Simulation summary

2H-GaP (at 1.5 GPa) was studied in vdW-DF-cx (remark: doubtful: it includes the strain energy of another functional's geometry), where its enthalpy relative to the P63/mmc structure equals -537.0 meV/atom. Within DFT (r2SCAN), PbSiC2 (Pmm2) is found to have a density of states within about 0.2 eV of the Fermi level of 0.291 states/eV per atom and a mean Fermi velocity of 8.282 10⁵ m/s. scheelite-type KTcO4 was studied in DFT (r2SCAN), where its volume equals 16.8 Å³ per atom. Measurements on it find a volume of 16.99 Å³/atom (diffraction). Within GFN1-xTB (tight binding), In4PAs3 (Pmm2) (+2.4% biaxial strain in the (001) plane) is found to have a volume of 28.0 Å³ per atom.